First-principles data

Mg2Zn5Ge4TeO18 (P3, no. 143), pH: 7 by a Pourbaix diagram (r²SCAN, with tabulated energies of ions and oxides) → driving force to decompose in water at pH 7 and 1.23 V 0.06 eV per atom, share of its atoms other than O and H that dissolve or leave as gas at pH 7 and 1.23 V 67 %, volume of the solids with oxygen that it turns into at pH 7 and 1.23 V, over its own 0.4
zirconium tritelluride (ZrTe3) (P2_1/m, no. 11), pH: 7 by a Pourbaix diagram (r²SCAN+rVV10, with tabulated energies of ions and oxides) → driving force to decompose in water at pH 7 and 1.23 V 4.57 eV per atom, share of its atoms other than O and H that dissolve or leave as gas at pH 7 and 1.23 V 75 %, volume of the solids with oxygen that it turns into at pH 7 and 1.23 V, over its own 0.3